Simulation summary

According to DFT-r2SCAN, double perovskite Cs2KBiF6 has a bulk modulus of 33 GPa. According to DFT-r2SCAN, SrMnF<sub>6</sub> (space group R-3m, rhombohedral) has a bulk modulus of 68 GPa. At the DFT-PBE level, V<sub>5</sub>SnC<sub>3</sub> (space group Pmn2<sub>1</sub>, orthorhombic) shows a bulk modulus of 195 GPa. At the DFT-PBE level, DyPtAuIn (space group F-43m, cubic) shows a bulk modulus of 106 GPa. At the r2SCAN+rVV10 level, RbCrO2 (space group R-3m) shows a bulk modulus of 131 GPa. According to r2SCAN+rVV10, full-Heusler Ba<sub>2</sub>AuSb has a bulk modulus of 37 GPa. According to r2SCAN+rVV10, KNb(BO3)2 (space group R-3) has a bulk modulus of 66 GPa. According to DFT-r2SCAN, NiAs-type PtSb (space group P6<sub>3</sub>/mmc, hexagonal) has a bulk modulus of 137 GPa. According to DFT-r2SCAN, ScOsBe<sub>2</sub>B<sub>2</sub> (space group Cmmm, orthorhombic) has a bulk modulus of 190 GPa. According to DFT-PBE, ZrNiH (space group Cmcm, orthorhombic) has a bulk modulus of 143 GPa. At the DFT-r2SCAN level, BaIrSbF (space group P4/nmm, tetragonal) shows a bulk modulus of 71 GPa. In experiments on CaMgSi2O6 (C2/c), the bulk modulus is 108 GPa (diopside, single crystal, 298 K). At the DFT-r2SCAN level, diopside (CaMgSi<sub>2</sub>O<sub>6</sub>) (space group C2/c, monoclinic) shows a bulk modulus of 116 GPa. At the DFT-r2SCAN level, Lu7Ru2Te2 (space group Imm2) shows a bulk modulus of 73 GPa. At the DFT-PBE level, TaPd (space group P4/nmm) shows a bulk modulus of 205 GPa. According to r2SCAN+rVV10, K2HgBr4 (space group Fd-3m) has a bulk modulus of 19 GPa. At the DFT-r2SCAN level, ScAuGe (space group P-62m) shows a bulk modulus of 117 GPa. At the DFT-r2SCAN level, Li<sub>2</sub>HgPd<sub>2</sub>O<sub>4</sub> (space group C2/m, monoclinic) shows a bulk modulus of 82 GPa. At the DFT-r2SCAN level, LuFeB4 (space group Cmmm) shows a bulk modulus of 208 GPa. Experiment gives V2O5 (Pmmn) a bulk modulus of 50 GPa. At the r2SCAN+rVV10 level, V<sub>2</sub>O<sub>5</sub> (space group Pnma, orthorhombic) shows a bulk modulus of 53 GPa. At the DFT-PBE level, ScNbBO (space group Pmmn, orthorhombic) shows a bulk modulus of 207 GPa. As measured, MgO (Fm-3m) has a bulk modulus of 163 GPa (periclase). According to DFT-PBE, MgO has a bulk modulus of 149 GPa. At the DFT-PBE level, TmNiAl<sub>2</sub> (space group Cmcm, orthorhombic) shows a bulk modulus of 97 GPa. Experiment gives CrTaO4 (alloy, P42/mnm) a bulk modulus of 181 GPa. According to DFT-r2SCAN, CrTaO<sub>4</sub> (space group P2/c, monoclinic) has a bulk modulus of 225 GPa. According to DFT-r2SCAN, EuPtAl<sub>2</sub> (space group Cmcm, orthorhombic) has a bulk modulus of 69 GPa.